[SevenNet-0 (machine-learned potential)] Cu₂GeSe₃ (space group Cc): mean atomic volume = 22.2 Å3/atom; vs measured: volume = 21.48 Å³/atom (293 K, diffraction)
[LDA] SSeZr, neutral Se vacancy (V_{Se}) (site 2 of 3) in a sheet, 24-atom simulation cell, with respect to the elemental phases (remark: doubtful: it includes the strain energy of another functional's geometry): defect formation energy = 2.51 eV
[HSE06] AlAs₃GaIn (space group P3m1): theoretical maximum gap around the Fermi energy = 0.746 eV, theoretical E_gap (HOMO-LUMO) = 0.746 eV
[PBE] Se₂Sn, neutral Sn vacancy (V_{Sn}) in a sheet, supercell of 36 atoms, under tin-rich conditions: defect formation energy = 4.79 eV
[MEAM (force field)] Ni (space group Fm-3m), (111) surface, 12.2 Å film: γ_surf = 1.60 J/m2; vs measured: Ni (Fm-3m): mean surface energy = 1.82 J/m²
[PBEsol] rock-salt AgCl (space group Fm3̄m), (001)-oriented surface, 11.2 Å slab (remark: doubtful: it includes the strain energy of another functional's geometry): γ_surf = 0.24 J/m2
[PBEsol] D023 Al₃Hf, (100)-oriented surface, 10.0 Å slab: density of states within about 0.2 eV of the Fermi energy = 0.412 states/eV per atom
[vdW-DF2] AlAuCu₂ (space group Pmmm) (remark: doubtful: it relaxed to a cell whose proportions differ from the given one's by over 8%): bulk modulus K = 99 GPa
[HSEsol] Ge4H, sheet: theoretical Eg^dir = 0.549 eV
[rev-vdW-DF2] SnGeSe2 (space group Pmc21), sheet, 4 layers: average nearest-neighbor distance = 2.643 angstrom, thickness d from the bottommost to the topmost atom = 19.73 angstrom, mean interlayer distance = 5.628 angstrom
[LDA] ScGaO3 (space group R3c): mean atomic volume = 10.3 Å3/atom
[PBE] ilmenite-type MgGeO3 (space group R-3): theoretical bandgap = 3.64 eV; vs measured: MgGeO3 (Pbca): optical gap = 5.68 eV (polycrystal, 295 K, diffuse reflectance)
[PET-OMat-S (machine-learned potential)] Al₃Ga₂InN₆ (space group Cm): mean atomic volume = 11.8 Å3/atom
[PBEsol] corundum-type In₂O₃ (space group R3̄c), (0001)-oriented surface, 9.6 Å slab: theoretical Eg^dir = 1.552 eV; vs measured: bulk In2O3 (bixbyite, Ia-3): band gap = 2.9 eV (direct)
[PBEsol+U] CuFeO₃Sr (space group Amm2), (010)-oriented surface, 7.9 Å slab: ionization energy = 4.09 eV
[r2SCAN] MoN₂V (space group P6̄m2), (112̄0)-oriented surface, 5.6 Å slab: density of states within about 0.2 eV of the Fermi energy = 0.588 states/eV per atom
[r2SCAN] 3C-CSi, neutral Li at an interstitial site (Liᵢ), 54 atoms/cell (remark: doubtful): net magnetic moment of the simulation cell (spin only) = 0.239 μ_B, largest single-site spin moment (m_max) = 0.002 μ_B
[PBE] C₂TaV (space group P4/mmm): elastic constant C13 = 114.5 GPa, elastic constant C33 = 694.8 GPa, elastic constant C44 = 180.0 GPa, Poisson's ratio from the Hill-averaged bulk and shear moduli = 0.215, polycrystalline longitudinal sound velocity = 7.596 km s⁻¹, aggregate shear-wave velocity VS = 4.579 km s⁻¹
[rev-vdW-DF2] ClCrO (space group Pmmn): orientationally averaged effective hole mass (harmonic average) = 0.837 m_0, largest single-site spin moment (m_max) = 2.831 μ_B
[r2SCAN] GePdPtSi (space group Pmc2₁), (010)-oriented surface, 18.3 Å slab: theoretical bandgap = 0.00 eV
[rev-vdW-DF2] BiMn (space group P6₃/mmc) (remark: doubtful: it includes the strain energy of another functional's geometry): formation enthalpy = 0.27 eV atom⁻¹; vs measured: formation enthalpy = -19.7 kJ/mol
[MACE-MPA-0+D3(BJ) (machine-learned potential)] ILaO (space group P4/nmm): elastic constant C44 = 24.22 GPa, Poisson's ratio from the Hill-averaged bulk and shear moduli = 0.201
[PET-OMAD-S (machine-learned potential)] hexagonal CdTe: formation enthalpy = -0.38 eV atom⁻¹; vs measured: CdTe (zincblende, F-43m): formation enthalpy = -22.1 kcal/mol
[LDA] MoS2, sheet: ionization energy = 6.15 eV